Computed values

With WC, we obtain for Ti2VC (space group P6_3/mmc) a V/N of 13.0 Å³ per atom.
Calculations on CdSiO3 (space group R-3) with r²SCAN+rVV10 yield a V/N of 10.3 Å³ per atom. In experiments on CdSiO3 (P21/c), the volume is 12.62 Å³/atom (293 K, diffraction).
With DFT-PBEsol, we obtain for La2Pt4Zn3Ag (space group C222) a V/N of 19.2 Å³ per atom.
Calculations on ordered MoSe0.5Te1.5 (space group Pm) (under uniaxial strain of -1.5% in the [100] direction) with r²SCAN+D3(BJ) yield a V/N of 24.8 Å³ per atom.